With PBEsol, we obtain for Ni8SbP2 (C2/m) a volume per atom of 11.7 A^3/atom.
Calculations on La5Sb3 (P63/mcm) with LDA yield a mean density of states in a window of roughly ±0.4 eV centred on EF of 0.984 states/eV per atom.
With r²SCAN, we obtain for InB3N4 (Amm2) (-0.75% (010) biaxial strain) a volume per atom of 9.7 A^3/atom.
Calculations on Ni7Si (P-6m2) with r²SCAN (remark: doubtful) yield a heat of formation of -0.17 eV/atom.
Calculations on InB3P3As (Cm) with GFN1-xTB (tight binding) yield a mean density of states in a window of roughly ±0.2 eV centred on EF of 0.034 states/eV per atom.
With r²SCAN, we obtain for Ga2SiO5 (Pnma) a hole effective mass mh* harmonically averaged over directions of 2.983 m0.
With rev-vdW-DF2, we obtain for Hg2PbS2Se (C2) a volume per atom of 26.0 A^3/atom.
Calculations on In3Li (Pm-3m) with r²SCAN yield a calculated band gap of 0.00 eV.
Calculations on Ni3Fe (I4/mmm) with PBEsol yield a stiffness matrix element C13 of 180.2 GPa, a stiffness matrix element C33 of 312.3 GPa, a stiffness matrix element C44 of 147.9 GPa, a highest spin magnetic moment among all atomic sites of 2.781 μ_B, a Voigt-Reuss-Hill Poisson ratio ν_VRH of 0.294 and a speed of sound (longitudinal, polycrystalline) of 6.355 km s⁻¹. Experiment gives Ni3Fe (Cu3Au type, Pm-3m) an ordered moment of 2.99 μB (for Fe, ordered state).
With PBEsol, we obtain for IrErSi3 (I4mm) (ε = +1.6% along [001], all other strain components zero) a mean NN distance of 2.482 Å, a smallest first-neighbour distance of iridium of 2.336 Å and a distance from Ir to its farthest first-shell neighbor of 2.354 Å.
With r²SCAN, we obtain for InCsI3 (R-3) a volume per atom of 45.7 A^3/atom.
Calculations on Co9NbHf2 (R-3m) (lattice fixed to that of Hf2ZrCo9) with PBEsol yield a mean density of states in a window of roughly ±0.4 eV centred on EF of 1.438 states/eV per atom.
With r²SCAN, we obtain for V5Se4 (I4/m) (+1.5% (001) biaxial strain) (remark: doubtful: the average over energy may be far from the value at the Fermi level itself, and can even change the other way) a mean density of states in a window of roughly ±0.2 eV centred on EF of 0.682 states/eV per atom.
Calculations on IrTa4 (I4/m) with HSE06 yield a calculated band gap of 0.00 eV.
With SevenNet-0 (machine-learned potential), we obtain for In3KI4 (Cmmm) (remark: without LO-TO splitting) a top zone-centre optical mode of 88 1/cm.
Calculations on Al3Ir2PtCo2 (Pmm2) with LDA yield a net magnetic moment μ of 0.12 μB per atom.
Calculations on AlIr2Nb (Fm-3m) with r²SCAN yield a heat of formation of -0.60 eV/atom.
Calculations on PbCaTe2 (P4/mmm) with HSE06 yield a bulk modulus B0 of 41 GPa.
With HSE12s, we obtain for CdO (Fm-3m) (+1.6% biaxial strain in the (001) plane) (remark: doubtful) a calculated band gap of 1.07 eV. In the lab, unstrained CdO (Fm-3m) shows a band gap of 0.84 eV (100 K, thermoreflectance).
With SCAN+rVV10, we obtain for Al3AgMn2 (P4/mmm) (ε = -4.5% along [001], all other strain components zero) a mean density of states in a window of roughly ±0.2 eV centred on EF of 0.417 states/eV per atom, a spin polarization P close to the Fermi level of -31.37 % and a highest spin magnetic moment among all atomic sites of 2.427 μ_B.
With PBEsol, we obtain for CdV4O10 (Amm2) a volume per atom of 14.7 A^3/atom.
With r²SCAN, we obtain for Ni2Ir3GeSi4 (Amm2) a mean density of states in a window of roughly ±0.2 eV centred on EF of 0.430 states/eV per atom.
With CHGNet 0.3.0 (machine-learned potential), we obtain for CeCoGeH (P4/nmm) (-2.4% biaxial strain in the (110) plane) (remark: doubtful: it relaxed to a cell whose proportions differ from the given one's by over 8%) an energy relative to the unstrained structure of 5.529 meV atom⁻¹ and an average in-plane stress (tensile positive) of -2.651 GPa.
With RPA@r2SCAN, we obtain for NiGe2 (I4/mmm) a heat of formation of 0.26 eV/atom.